LiAgF4 [C2/c, #15] | r²SCAN | volumetric mass density 4.42 g/cm³ | energy relative to competing phases -49 meV per atom | E_coh per atom 3.22 eV/atom
BiB3O6 [C2, #5] | r2SCAN+rVV10 | mean atomic volume 10.8 Å³/atom; vs experiment: volume = 11.13 Å³/atom (diffraction)
K4V2O7 [P-1, #2] | r²SCAN | formation enthalpy -2.47 eV/atom
MnRhCuSb [F-43m, #216] | r²SCAN | largest atomic magnetic moment 3.97 μ_B | net magnetization 0.80 T | abs(P(EF)) 32 % | energy of the lowest non-ferromagnetic order relative to the ferromagnetic state 14 meV per magnetic atom
L21 YAu2In | GGA-PBE | volumetric mass density 11.54 g/cm³ | energy relative to competing phases -28 meV per atom | E_coh per atom 3.87 eV/atom | N(EF) 0.43 per eV per atom
Li2Si2O5 [P2/c, #13] | PBEsol, at 300 K with vibrations | PBEsol volume at 300 K including vibrational effects 11.89 Å³/atom; vs experiment: Li2Si2O5 (Ccc2): volume = 11.23 Å³/atom (293 K, diffraction)
TlRuF6 [R-3, #148] | r2SCAN+rVV10 | volumetric mass density 5.91 g/cm³ | energy relative to competing phases -71 meV per atom | E_coh per atom 3.89 eV/atom
BaIr2Ge5 [P4mm, #99] | r²SCAN | magnetization M 0.00 Bohr magnetons per atom